Calculated properties

When a (100) film of BaHCl (about 9 Å thick) is calculated with PBEsol, the electron affinity χ is 1.29 eV.
When a two-dimensional crystal of In₂GaSe₂S (Cm) (1 ML) is calculated with HSE06@PBE, the electron affinity χ is 4.16 eV.
We ran PBE on MgZnO₂(112̄0) surface (P3m1) (9.9 Å thin film) and found that its electron affinity χ is 3.73 eV.
We ran PBE on a two-dimensional crystal of rhombohedral WS₂ (N = 2 layers) (remark: doubtful) and found that its electron affinity χ is 3.84 eV.
When Ga₃As₂Bi(100) surface (I4̄m2) (8.5 Å thin film) is calculated with LDA, the electron affinity χ is 4.35 eV.
When beta-Ga₂O₃(100) surface (11.9 Å thin film) is calculated with HSE06@PBE, the electron affinity χ is 4.44 eV. Measurements on it find an electron affinity of 4 eV (single crystal, (100) face, photoemission spectroscopy).
When YAlO₃(112̄0) surface (R3̄c) (10.6 Å thin film) is calculated with HSE06@PBE, the electron affinity χ is 2.10 eV.
We ran PBEsol on a slab model of the (101̄0) surface of GaP (~10 Å thick, outermost P replaced by N) and found that its electron affinity χ is 4.23 eV.
We ran r2SCAN+rVV10 on the (110) surface plane of cubic diamond (C) (H-capped slab of thickness 6.3 Å) and found that its electron affinity χ is 0.74 eV.
When the (100) surface of SnGeO4 (Pmn21) (9.3 Å film) is calculated with PBE, the electron affinity χ is 6.28 eV.
When the (100) surface of YSc2InN4 (I4/mmm) (11.6 Å film) is calculated with HSE06, the electron affinity χ is 2.28 eV.
We ran r2SCAN+D3(BJ)-ATM on chalcopyrite CdGeAs₂(110) surface (I4̄2d) (8.4 Å thin film) and found that its electron affinity χ is 4.40 eV.